Simulation summary

Sc5Pt2In4 (#55) / r2SCAN (remark: the magnetic order is undecided) / site magnetic moment (max.) 0.22 Bohr magnetons / saturation magnetisation μ_0M_s 0.02 T / absolute DOS spin polarization at EF 5 % / energy of the lowest non-ferromagnetic order relative to the ferromagnetic state 0.0 meV per magnetic atom
FeOF (#62) / r²SCAN+U / site magnetic moment (max.) 3.86 Bohr magnetons / saturation magnetisation μ_0M_s 0.00 T / energy of the lowest non-ferromagnetic order relative to the ferromagnetic state -216 meV per magnetic atom; vs measured: FeOF (P42/mnm): ordered moment 4.8 μB (for Fe, 4.2 K)
Sc3Zr2Pt3 (#193) / r2SCAN (remark: the magnetic order is undecided) / site magnetic moment (max.) 0.10 Bohr magnetons / saturation magnetisation μ_0M_s 0.00 T / absolute DOS spin polarization at EF 0.00 %
MnUO4 (#65) / r2SCAN / site magnetic moment (max.) 3.96 Bohr magnetons / saturation magnetisation μ_0M_s 0.75 T / absolute DOS spin polarization at EF 99 % / energy of the lowest non-ferromagnetic order relative to the ferromagnetic state 13 meV per magnetic atom
NiPS3 (#12) / r²SCAN+rVV10 / site magnetic moment (max.) 1.39 Bohr magnetons / saturation magnetisation μ_0M_s 0.00 T / energy of the lowest non-ferromagnetic order relative to the ferromagnetic state -56 meV per magnetic atom; vs measured: ordered moment 1.05 μB (monoclinic layered honeycomb, for Ni, quoted from earlier experiment)
Lu2Os2O7 (#227) / r2SCAN (remark: the magnetic order is undecided) / site magnetic moment (max.) 0.99 Bohr magnetons / saturation magnetisation μ_0M_s 0.00 T
Mn16Ni3ZnBi8 (#89) / r2SCAN / site magnetic moment (max.) 3.93 Bohr magnetons / saturation magnetisation μ_0M_s 1.39 T / absolute DOS spin polarization at EF 48 % / energy of the lowest non-ferromagnetic order relative to the ferromagnetic state 51 meV per magnetic atom
V3(PO4)2 (#29) / r²SCAN+U (remark: the magnetic order is undecided) / site magnetic moment (max.) 2.28 Bohr magnetons / saturation magnetisation μ_0M_s 0.23 T / energy of the lowest non-ferromagnetic order relative to the ferromagnetic state -37 meV per magnetic atom
VPt2N (#160) / r2SCAN (remark: the magnetic order is undecided) / site magnetic moment (max.) 0.32 Bohr magnetons / saturation magnetisation μ_0M_s 0.04 T / absolute DOS spin polarization at EF 9 %
SrLa2Cu2O7 (#139) / r2SCAN / site magnetic moment (max.) 0.68 Bohr magnetons / saturation magnetisation μ_0M_s 0.00 T / energy of the lowest non-ferromagnetic order relative to the ferromagnetic state -64 meV per magnetic atom
FeNi3 (#65) / r2SCAN / site magnetic moment (max.) 3.05 Bohr magnetons / saturation magnetisation μ_0M_s 1.38 T / absolute DOS spin polarization at EF 66 % / energy of the lowest non-ferromagnetic order relative to the ferromagnetic state 84 meV per magnetic atom; vs measured: FeNi3 (Pm-3m): saturation magnetisation 1.21 T (aged for maximum atomic ordering, approximate value); FeNi3 (phase not stated): ordered moment 2.97 μB (for Fe, ordered alloy, order about 0.9 assumed, neutron diffraction)
MnIr2Al4 (#71) / r2SCAN / site magnetic moment (max.) 3.38 Bohr magnetons / saturation magnetisation μ_0M_s 0.00 T / absolute DOS spin polarization at EF 0.00 % / energy of the lowest non-ferromagnetic order relative to the ferromagnetic state -156 meV per magnetic atom